PBE run on InGa5P2As4 [Pm] (remark: doubtful: the gap is so narrow that the bands may be inverted) finished: m_h* (harmonic average over directions) = 0.052 m_e
PBEsol run on LaCu4Ni [Cmmm], biaxial ε_∥ = -3%, (001) plane finished: a-axis lattice constant = 4.919 Å, cell parameter along the b axis = 8.549 Å, c-axis lattice parameter = 4.095 Å, theoretical density = 8.714 g/cc, average nearest-neighbor distance ⟨d_NN⟩ = 2.530 Å, d_min(Cu–first shell) = 2.459 Å
LDA run on Ge4SSe3 [P-1] (remark: doubtful: it includes the strain energy of another functional's geometry) finished: E − E(Pm ordering) = -0.382 meV per atom
r²SCAN run on PdAuSn2 [P-3m1] finished: V/N = 21.3 Å³/atom
MACE-MPA-0 (machine-learned potential) run on CdZn3O4 [P3m1], biaxial ε_∥ = +1.5%, (0001) plane finished: energy relative to the unstrained structure = 3.079 meV per atom, mean in-plane normal stress in the tension-positive convention = 2.405 GPa
PBE run on BiSb3Zr4O14 [R-3m] finished: m_h* (harmonic average over directions) = 2.134 m_e
PET-OMAD-S (machine-learned potential) run on Li6InAuS4 [R-3] finished: elastic tensor component C44 = 3.70 GPa, ν_VRH = 0.407, polycrystalline longitudinal sound velocity = 3.102 km/s, v_t (polycrystal) = 1.227 km/s, Debye temperature Θ_D from the average sound velocity = 158.1 K
PBEsol run on NaSbS2 [R-3m] finished: Voigt–Reuss–Hill shear modulus = 27.83 GPa, E_VRH = 69.67 GPa, elastic tensor component C11 = 97.49 GPa, elastic tensor component C12 = 28.46 GPa, elastic tensor component C13 = 27.98 GPa
PW91 run on MnNi2Si [Fm-3m] finished: density of states within about 0.2 eV of the Fermi energy = 0.647 states/eV per atom, average Fermi velocity = 4.182 10⁵ m/s, spin polarization ratio near the Fermi energy = -27.61 %, maximum spin magnetic moment on a single atom = 3.648 μ_B
PET-OMat-S (machine-learned potential) run on Na2Mn3VO8 [R-3m], at a pressure of 2 GPa finished: V/N = 11.6 Å³/atom
revTPSS run on InAlSb2 [P3m1], P3m1 order with 17% unlike pairs (remark: doubtful: it includes the strain energy of another functional's geometry) finished: E − E(P3m1 order, 33% unlike pairs) = 0.838 meV per atom
PBE run on Co [Fm-3m] finished: elastic tensor component C12 = 171.1 GPa, elastic tensor component C44 = 143.1 GPa, maximum spin magnetic moment on a single atom = 1.680 μ_B; vs measured: C12 160 GPa (298 K), C44 92 GPa (298 K); Co (cubic close-packed (fcc), nanocrystalline, Fm-3m): ordered moment 1.8 μB (film, 21.6 nm, for Co, 300 K, SQUID magnetometry)
PBEsol run on SmCo2Ge2 [I4/mmm] finished: density of states within about 0.2 eV of the Fermi energy = 2.039 states/eV per atom, spin polarization ratio near the Fermi energy = 73.45 %, maximum spin magnetic moment on a single atom = 5.373 μ_B
PBEsol run on rock-salt LaS, biaxial ε_∥ = -1%, (001) plane finished: density of states within about 0.2 eV of the Fermi energy = 0.572 states/eV per atom, average Fermi velocity = 6.916 10⁵ m/s
SevenNet-0+D3(BJ) (machine-learned potential) run on AsI3 [R-3], at a pressure of 1 GPa finished: lowest optical phonon frequency at Γ (imaginary shown as negative) = 38.35 1/cm
LDA run on AlInGa2O6 [R3] finished: V/N = 9.9 Å³/atom
PBEsol run on VSiCSn [P3m1] finished: V/N = 17.3 Å³/atom
PBEsol run on FeCoB2 [P21/m], biaxial ε_∥ = -2%, (100) plane finished: theoretical band gap E_g = 0.00 eV
r2SCAN+D3(BJ)-ATM run on alpha-V2O5 [Pmmn], at 2 GPa finished: V/N = 12.1 Å³/atom; vs measured: V2O5 (Pmmn) at ambient pressure: volume 12.80 Å³/atom (292 K, diffraction)
PET-OMAD-S (machine-learned potential) run on paraelectric LiNbO3 [R-3c], biaxial ε_∥ = -3%, (11-20) plane finished: V/N = 10.1 Å³/atom; vs measured: unstrained LiNbO3 (R-3c): volume 10.29 Å³/atom (diffraction)
LDA run on WVN2 [P3m1] finished: V/N = 10.8 Å³/atom
PBE run on sulvanite-type Cu3NbS4 finished: theoretical lowest direct band-gap energy E_dir = 2.063 eV
PET-MAD-S 1.6 (machine-learned potential) run on SrAgSeBr [P4/nmm] finished: lowest optical phonon frequency at Γ (imaginary shown as negative) = 24.56 1/cm
EAM (force field) run on Co2Ag2Al3 [Cm], +2% uniaxial strain parallel to [001] (remark: doubtful: it relaxed to a cell whose proportions differ from the given one's by over 8%) finished: energy relative to the unstrained structure = 2.872 meV per atom, axial stress under uniaxial loading (tensile positive) = 2.952 GPa